DFT results

1. Nb-Ni compound Nb₅Ni (Cmmm), at a pressure of 5 GPa: vdW-DF3-opt1 density of states within about 0.2 eV of the Fermi level 0.962 states/eV per atom
2. Sc-Zr compound ScZr₃ (P4/mmm): PET-OMat-S (machine-learned potential) shear modulus (Hill average) 24.65 GPa, Young's modulus (Hill average) 66.51 GPa, elastic constant C11 112.2 GPa, elastic constant C12 44.94 GPa, elastic constant C13 64.34 GPa, elastic constant C33 89.94 GPa
3. Ca-Ag-Al compound Ca₂AgAl₇ (P4̄m2), lattice parameters set to La₂AgAl₇ values: DFT-HSE06 density of states within about 0.2 eV of the Fermi level 0.220 states/eV per atom
4. LuScIn₄S₈ (lutetium scandium indium sulfide) (C2/m): DFT-PBEsol lattice constant a 13.48 Å, lattice constant b 7.694 Å, lattice constant c 7.701 Å, density 4.740 g/cm³, mean distance to the nearest neighbour 2.569 Å, β of the conventional cell 124.8 °
5. CdHg₂ZnTe₄ (cadmium mercury zinc telluride) (P4̄m2), +2% (110) biaxial strain, out-of-plane dimension fixed: DFT-r2SCAN calculated smallest direct gap 0.198 eV
6. Ba₂LaRuO₆ (barium lanthanum ruthenium oxide) (R3̄), uniaxially strained by +1% along [112̄0]: mTASK (remark: not the ground state) magnetic moment 0.30 μB per atom
7. Pb5S3Se2 (Immm): MACE-MPA-0 (machine-learned potential) volume 28.5 Å³ per atom
8. SrIn₂SnO₆ (strontium indium tin oxide) (R3): v2-sregTM calculated smallest direct gap 1.877 eV
9. α-GeSe (Pnma), +0.5% uniaxial strain along [010]: DFT (LDA) lowest optical phonon at the zone centre (negative if imaginary) 30.36 cm⁻¹
10. zincblende strontium oxide: AFQMC volume 21.7 Å³ per atom; vs experiment: SrO (Fm-3m): volume 17.18 Å³/atom (diffraction)
11. strontium metatantalate (SrTa₂O₆) (C2/m), sheared by +3.6% between the [100] and [010] axes: DFT-r2SCAN mean distance to the nearest neighbour 1.944 Å, shortest distance from Ta to its first shell of neighbours 1.818 Å, longest distance from Ta to its first shell of neighbours 2.223 Å
12. KNaCu₂Se₂ (potassium sodium copper selenide) (P3̄m1), -3% (0001) biaxial strain: DFT-r2SCAN energy relative to the unstrained cell 20.89 meV/atom, mean in-plane stress, positive in tension -5.425 GPa
13. Ti-Pd-Pt-Ga compound TiPdPtGa (F4̄3m), lattice parameters set to TiPdNiGa values: DFT-r2SCAN density of states within about 0.2 eV of the Fermi level 0.677 states/eV per atom, mean Fermi velocity 3.465 10⁵ m/s
14. W-Mo-Rh compound WMoRh₂ (Pmmm): vdW-DF2 formation energy -0.15 eV per atom
15. beta-Ge3N4 (P63/m), +1.2% shear strain between [1-100] and [11-20]: DFT-r2SCAN lowest optical phonon at the zone centre (negative if imaginary) 112.5 cm⁻¹, mean electronic relative permittivity 4.774, long-wavelength refractive index (mean over directions) 2.185; vs experiment: unstrained Ge3N4 (Fd-3m): refractive index 2.4 (Brillouin scattering combined with laser ultrasonics)
16. Ba-Ir-Zn compound BaIrZn₃ (I4mm): DFT-PBEsol bulk modulus 46 GPa
17. V-Ni compound V₃Ni₂ (I4/mmm), ε = +2% along [001], all other strain components zero: DFT-HSE06 calculated band gap 0.00 eV
18. romarchite (tin monoxide): HSEsol calculated smallest direct gap 2.556 eV; vs experiment: smallest direct gap 2.27 eV
19. Mg-Ir-Ag-In compound MgIrAgIn (F4̄3m): DFT-HSE06 (remark: without LO-TO splitting) highest zone-center phonon 251 cm⁻¹
20. LuGaB2O6 (R-3): DFT-HSE06 calculated band gap 6.86 eV
21. Pb3MgS4 (R-3m): DFT-HSE06 calculated band gap 0.83 eV
22. Cs2Rb2CdP2 (R-3m): SCAN+rVV10 calculated smallest direct gap 1.147 eV
23. Li₂AgAuSnS₄ (I222): mBJ electron effective mass 0.43 electron masses
24. SrCaTe2 (P4/mmm): BLYP volume 37.0 Å³ per atom